Calculations on Al3Cu2Ir [Fmm2, no. 42] with DFT (r2SCAN) yield an electronic DOS in a window of about ±0.2 eV centered on the Fermi energy of 0.305 states/eV per atom.
With DFT-LDA, we obtain for hexagonal close-packed rhenium (at a pressure of 10 GPa) an electronic DOS in a window of about ±0.2 eV centered on the Fermi energy of 0.814 states/eV per atom and a ⟨vF⟩ of 5.906 10⁵ m/s.
Calculations on Nb2Ru2ZrN5 [Imm2, no. 44] with DFT (PBEsol) yield an electronic DOS in a window of about ±0.2 eV centered on the Fermi energy of 0.527 states/eV per atom.
Calculations on PdPt3Ge2Si2 [Pm, no. 6] with DFT-LDA yield an electronic DOS in a window of about ±0.2 eV centered on the Fermi energy of 0.257 states/eV per atom.
With DFT-LDA, we obtain for rock-salt TaC [Fm-3m] an electronic DOS in a window of about ±0.2 eV centered on the Fermi energy of 0.308 states/eV per atom, a ⟨vF⟩ of 9.666 10⁵ m/s, a VRH shear modulus G of 238.6 GPa, a Hill Young's modulus EH of 586.3 GPa and a ΔE relative to P-62m of -541.0 meV atom⁻¹. Experimentally, TaC (Fm-3m) has a shear modulus of 216 GPa (room-temperature experiment of Brown et al. 1966) and a Young's modulus of 560 GPa.
Calculations on GaGe [F-43m, no. 216] (in the SnGe lattice) with vdW-DF-cx yield an electronic DOS in a window of about ±0.2 eV centered on the Fermi energy of 0.754 states/eV per atom and a ⟨vF⟩ of 5.974 10⁵ m/s.
Calculations on Cr3B4 [Immm, no. 71] ((100) biaxial strain, ε = +3%) with DFT (PBEsol) yield an electronic DOS in a window of about ±0.2 eV centered on the Fermi energy of 0.669 states/eV per atom, an E(ε) − E(0) of 27.36 meV atom⁻¹ and a mean in-plane normal stress in the tension-positive convention of 18.75 GPa.
Calculations on IrRhAl2 [P4/mmm] with DFT (r2SCAN) yield an electronic DOS in a window of about ±0.2 eV centered on the Fermi energy of 0.254 states/eV per atom and a ⟨vF⟩ of 4.641 10⁵ m/s.
Calculations on Pb2AlIr3I2 [Imm2, no. 44] with r2SCAN+rVV10 yield an electronic DOS in a window of about ±0.2 eV centered on the Fermi energy of 0.464 states/eV per atom.
Calculations on MoAlN2 [P-3m1, no. 164] (at a pressure of 1.5 GPa) with PBE+SOC yield an electronic DOS in a window of about ±0.2 eV centered on the Fermi energy of 0.278 states/eV per atom and a ⟨vF⟩ of 6.525 10⁵ m/s.
With rev-vdW-DF2, we obtain for ScGe2InTe5 [P3m1, no. 156] (remark: doubtful) an electronic DOS in a window of about ±0.2 eV centered on the Fermi energy of 0.148 states/eV per atom.
With DFT (r2SCAN), we obtain for RuB2 [Pmmn] an electronic DOS in a window of about ±0.2 eV centered on the Fermi energy of 0.189 states/eV per atom.
Calculations on MoNbS2Se2 [P-6m2, no. 187] ((0001) biaxial strain, ε = -3%) with DFT-LDA yield an electronic DOS in a window of about ±0.2 eV centered on the Fermi energy of 0.500 states/eV per atom.
With DFT (PBEsol), we obtain for platinum monogermanide [F-43m, no. 216] an electronic DOS in a window of about ±0.2 eV centered on the Fermi energy of 0.424 states/eV per atom, a ⟨vF⟩ of 9.451 10⁵ m/s, a c11 of 114.7 GPa, a c12 of 116.1 GPa and a c44 of -4.33 GPa.
Calculations on VNb4N5 [R-3m, no. 166] with DFT-LDA yield an electronic DOS in a window of about ±0.2 eV centered on the Fermi energy of 0.546 states/eV per atom.
With rev-vdW-DF2, we obtain for MoSnS4 [P2/m, no. 10] an electronic DOS in a window of about ±0.2 eV centered on the Fermi energy of 0.395 states/eV per atom.